DFT results

[r2SCAN] TiFe (Pm-3m): real permittivity ε′ at 633 nm = 25, ε″(633 nm) = 38
[r2SCAN] ordered ZnSiSb0.5As1.5 (C2): hole effective mass at 28° from the normal to the ab plane = 0.21 mₑ, hole mass along the b-axis = 0.34 mₑ, m* of holes at 28° from the a-axis = 0.53 mₑ
[HSE06] IrTl2Cs2O4 (C2/m): computed band-gap energy = 1.9 eV
[r2SCAN] PaNaOS2 (Cmcm): V_zz at the O nucleus = 1.27 ×10²¹ V/m², asymmetry parameter of the electric field gradient at O = 0.36, O quadrupolar coupling magnitude = 0.788 MHz, frequency of the uppermost O NQR line = 0.231 MHz, V_zz at the S nucleus = 1.60 ×10²¹ V/m², asymmetry parameter of the electric field gradient at S = 0.39
[r²SCAN+U] La2MgMoO6 (P-1): effective mass of holes at 17° to the b-axis = 9.7 mₑ, hole mass 12° off the bc-plane normal = 15 mₑ, hole mass 14° off the c-axis = 30 mₑ
[r2SCAN] Sn2Cu5S7 (Cc): ρλ product along the least favorable axis = 54.4 ×10⁻¹⁶ Ω m²
[r2SCAN] Pu2UCeN4 (P2/m): density of states at the Fermi energy including spin-orbit interaction = 0.61 per eV per atom
[r²SCAN+rVV10] Bi2YLa2 (P4/mbm): formation enthalpy = -1.0 eV/atom
[r2SCAN] Zr4ScS8 (R-3m) (remark: metallic, and in good metals electrons carry most of the heat): Pugh's ductility index (B/G) = 1.47, P-wave velocity V_P = 5.62 km s⁻¹, shear sound velocity = 3.35 km s⁻¹, Debye-averaged speed of sound = 3.71 km s⁻¹, Θ_D = 398 K, minimal lattice thermal conductivity (k_min) = 0.89 W m⁻¹ K⁻¹
[r²SCAN+U] La2Ni2O5 (C2/c): hole mass along the b-axis = 2.3 mₑ, hole eff. mass (a direction) = 3.2 mₑ, hole effective mass perpendicular to the ab plane = 7.2 mₑ
[r²SCAN+rVV10] ordered InAs0.5P0.5 (I-42d): G = 31.2 GPa, Young's modulus (Y) = 80.7 GPa, negative ratio of transverse to axial strain = 0.29, ρ = 5.20 g/cc, B = 65.2 GPa, A_U = 0.69
[r²SCAN+rVV10] C12H19NO3 (P1): Pugh's ductility index (B/G) = 3.44, P-wave velocity V_P = 3.48 km s⁻¹, shear sound velocity = 1.59 km s⁻¹, Debye-averaged speed of sound = 1.79 km s⁻¹, Θ_D = 262 K, minimal lattice thermal conductivity (k_min) = 0.89 W m⁻¹ K⁻¹
[r2SCAN] CuCaGe (Pnma): 44 component of the elastic stiffness tensor in Voigt notation = 63.8 GPa, 55 component of the elastic stiffness tensor in Voigt notation = 42.5 GPa, 66 component of the elastic stiffness tensor in Voigt notation = 40.7 GPa
[r2SCAN] Co8Mg (I4/mmm): volume-specific absorption cross-section σ_abs/V of a small sphere in H₂O (400–700 nm) = 15 μm²/μm³, volume-specific absorption cross-section σ_abs/V of a small sphere in H₂O (700–1350 nm) = 4.2 μm²/μm³
[r2SCAN] Na2B2Se7 (C2/c): bulk elastic modulus = 21 GPa
[r2SCAN] Sc4Ge2N (I4/mmm): real permittivity ε′ at 633 nm = 7.9, ε″(633 nm) = 18
[r2SCAN] CuPt2La2 (C2/m): density of states at the Fermi energy including spin-orbit interaction = 0.55 per eV per atom, atomization energy per atom with SOC = 5.31 eV/atom
[r²SCAN+rVV10] In6IrSb2 (P-62m): centre of gravity of the occupied Sb 5s states with respect to the Fermi energy = -9.18 eV, number of 5p electrons per antimony atom in filled states = 3.3, centre of gravity of the occupied Sb 5p states with respect to the Fermi energy = -3.17 eV
[r²SCAN+SOC] Ni21Pt2B6 (Fm-3m): Pt orbital magnetic moment (spin quantization axis along a) = 0.036 Bohr magnetons
[r2SCAN] Pd2LaSr (Amm2): shortest Pd–Pd bond length = 2.90 Å, shortest La–Pd distance = 3.08 Å, shortest Sr–Pd distance = 3.15 Å
[r²SCAN+rVV10] Na4KGeAs3 (Pnma): average QTAIM atomic volume of K = 23.4 Å^3, average QTAIM atomic volume of Na = 10.6 Å^3, average QTAIM atomic volume of Ge = 23.5 Å^3, average QTAIM atomic volume of As = 47.5 Å^3
[r²SCAN shifted to the HSE06 gap+SOC] bismuth scandate (Pnma): RI at 589 nm (along a) = 2.52, refractive index n_b at 589 nm = 2.55, refractive index for 589 nm light polarised parallel to the c-axis = 2.59
[r2SCAN] GaCu2Sc8 (C2/m) (remark: metallic, and in good metals electrons carry most of the heat): Pugh's ductility index (B/G) = 2.04, P-wave velocity V_P = 5.26 km s⁻¹, shear sound velocity = 2.86 km s⁻¹, Debye-averaged speed of sound = 3.20 km s⁻¹, Θ_D = 345 K, minimal lattice thermal conductivity (k_min) = 0.80 W m⁻¹ K⁻¹
[r2SCAN] holmium gallium garnet (Ia-3d) (remark: 4f levels left out): first-order pressure coefficient of the electronic gap = 37.5 meV/GPa, computed volume deformation potential of the band gap a_V = -6.81 eV, computed hydrostatic deformation potential of the lowest direct gap (dE/d ln V) = -6.81 eV, B = 182 GPa
[r²SCAN+rVV10] ordered Cs1.5RbNa0.5As (P3m1): mean Bader effective charge Q_B of Cs = 0.60 e, mean Bader effective charge Q_B of Rb = 0.67 e, mean Bader effective charge Q_B of Na = 0.74 e, mean Bader effective charge Q_B of As = -1.94 e
[r2SCAN] BiSnNb6 (Pm-3) (remark: metallic, and in good metals electrons carry most of the heat): Pugh's ductility index (B/G) = 3.19, P-wave velocity V_P = 4.97 km s⁻¹, shear sound velocity = 2.34 km s⁻¹, Debye-averaged speed of sound = 2.63 km s⁻¹, Θ_D = 294 K, minimal lattice thermal conductivity (k_min) = 0.76 W m⁻¹ K⁻¹
[r2SCAN] Rh6Ga2B (Fm-3m): G = 87.9 GPa, Young's modulus (Y) = 234 GPa, negative ratio of transverse to axial strain = 0.33, ρ = 10.6 g/cc, B = 231 GPa, A_U = 0.22
[r²SCAN+U] K2UCl6 (P-1): electron density-of-states effective mass = 11 mₑ, conduction-band effective DOS at 300 K = 9.8e+20 cm⁻³, separation between the lowest conduction band and the next one of the same spin = 0.03 eV, energy separation to the opposite-spin conduction band minimum = 0.92 eV, DOS effective mass m*_DOS (holes) = 14 mₑ, N_v at 300 K = 1.3e+21 cm⁻³
[r²SCAN+rVV10] CuCdCl4·4H2O (P-1): volume = 12 Å³/atom; vs experimental value: volume 12.84 Å³/atom (299 K, diffraction)
[r²SCAN+rVV10] InTlCl2 (P4mm): volume = 30 Å³/atom
[r2SCAN] Co3Zr2Mg (P4/mmm): volume = 16 Å³/atom
[r2SCAN] IrRh2Mg3Y3 (P-62m): density of states at the Fermi level = 0.49 per eV per atom